Calculated properties

HfTiO4 (Pmn21), at 20 GPa
functional: HSEsol
computed lowest direct bandgap: 4.215 eV

hexagonal AlBBaF2O3 (P-62c), +1.5% uniaxial strain along [0001]
functional: r2SCAN
computed lowest direct bandgap: 7.295 eV
measured: unstrained AlBBaF2O3 (P-62c): optical gap = 7.52 eV (UV absorption edge)

Na2TaNbO6 (Pmm2), at 6 GPa
functional: LAK
computed lowest direct bandgap: 2.799 eV

monoclinic caustic soda, -1.5% uniaxial strain along [010]
functional: HSE06
computed lowest direct bandgap: 4.780 eV

trigonal ordered Ga0.5Al0.5N (P3m1), +2% biaxial strain in the (0001) plane, other dimensions held
functional: HSE06@PBE
computed lowest direct bandgap: 3.314 eV

monoclinic ordered Zn3Ga0.5Al1.5O6 (Cm), +2% biaxial strain in the (001) plane
functional: r2SCAN
computed lowest direct bandgap: 1.920 eV

tetragonal BiKMg (P4/nmm)
functional: GW (G₀W₀@PBE)
computed lowest direct bandgap: 0.942 eV
measured: band gap = 0.02 eV (single crystal, 5.2 K, scanning tunnelling spectroscopy)

orthorhombic AlNbO6Pb2 (Pmm2), +0.75% biaxial strain in the (001) plane
functional: HSE06@PBE
computed lowest direct bandgap: 2.582 eV

AlHO2, two-dimensional (2D) nanosheet, +2.4% uniaxial strain in its plane, at right angles to a shortest lattice vector, other dimensions held
functional: HSEsol
remark: doubtful: the run may have ended in a false, metastable or unconverged electronic or spin state
computed lowest direct bandgap: 5.904 eV

monoclinic Al2Ga2O8Sn (C2/m), +2% biaxial strain in the (001) plane
functional: HSE06@PBE
computed lowest direct bandgap: 4.425 eV

monoclinic ordered Ge0.75Si0.25O2 (P2/m)
functional: PBEsol
computed lowest direct bandgap: 2.204 eV

hexagonal InTe (indium(II) telluride) (P6_3/mmc), on the lattice of InSe
functional: MS2
remark: doubtful: the gap is so narrow that the bands may be crossed or inverted
computed lowest direct bandgap: 1.376 eV
measured: unstrained InTe (I4/mcm): band gap = 0.22 eV (polycrystal, optical absorption)

monoclinic SnBr4 (tetrabromostannane) (P2_1/c), +1.5% shear strain between [010] and [001]
functional: HSE06@PBE
computed lowest direct bandgap: 3.686 eV

cubic ordered Sn0.125Si0.875 (P-43m)
functional: MS2
computed lowest direct bandgap: 0.612 eV

orthorhombic ordered CdSe0.25Te0.75 (Pmm2)
functional: r2SCAN+D3(BJ)
computed lowest direct bandgap: 1.021 eV

cubic K2SnCl6 (Fm-3m), -1% uniaxial strain along [111]
functional: PBE0@PBE
computed lowest direct bandgap: 4.526 eV

monoclinic ordered GeS0.25Se0.5Te0.25 (Pm), +2% uniaxial strain along [100], other dimensions held
functional: rev-vdW-DF2
computed lowest direct bandgap: 0.755 eV

GaAs (gallium monoarsenide), -0.75% biaxial strain in the (110) plane
functional: PBE0
computed lowest direct bandgap: 1.525 eV
measured: unstrained GaAs (F-43m): band gap = 1.42 eV (298 K, direct)

petedunnite (CaO6Si2Zn), +1.5% shear strain between [100] and [010]
functional: PBE0@PBE
computed lowest direct bandgap: 7.264 eV

zinc-blende boron monoarsenide
functional: GW (G₀W₀@PBE)
computed lowest direct bandgap: 4.066 eV
measured: smallest direct gap = 4.12 eV (zinc blende, 300 K, spectroscopic ellipsometry)

ZrI2 (zirconium(II) iodide), two-dimensional (2D) nanosheet
functional: HSE06@PBE
computed lowest direct bandgap: 0.880 eV

trigonal BN2Sc (P3m1)
functional: HSEsol
computed lowest direct bandgap: 3.279 eV

Al2InGaO6 (R3)
functional: r2SCAN+rVV10
computed lowest direct bandgap: 3.534 eV

MgCl2 (anhydrous magnesium chloride), two-dimensional (2D) nanosheet
functional: LDA
computed lowest direct bandgap: 6.384 eV

trigonal CdPbSTe (P3m1)
functional: PBEsol
computed lowest direct bandgap: 1.032 eV

LiNbO3-type magnesium metasilicate, -2.4% biaxial strain in the (0001) plane
functional: r2SCAN
computed lowest direct bandgap: 6.392 eV
measured: unstrained MgSiO3 (enstatite, Pbca): band gap = 8.8 eV (300 K, normal-incidence specular reflectance)

orthorhombic ordered Sn0.5Ge0.5O2 (Pmn2_1), -0.8% biaxial strain in the (001) plane
functional: PBEsol
computed lowest direct bandgap: 0.483 eV

rhombohedral O6TeTl6 (R-3), +0.75% uniaxial strain along [1-100]
functional: PBE
computed lowest direct bandgap: 1.587 eV

2H-Si0.5Ge0.5
functional: HSE06
computed lowest direct bandgap: 1.112 eV

alpha-anhydrous cadmium sulfate, +3% biaxial strain in the (001) plane
functional: PBE0@PBE
computed lowest direct bandgap: 5.603 eV

hexagonal ordered ScIn0.5Ga0.5O3 (P-6m2)
functional: TPSS
computed lowest direct bandgap: 2.632 eV

8H-SiC (P63mc), +3% biaxial strain in the (0001) plane
functional: HSE06@PBE
computed lowest direct bandgap: 3.850 eV
measured: unstrained SiC (cubic, F-43m): smallest direct gap = 6.0 eV (300 K)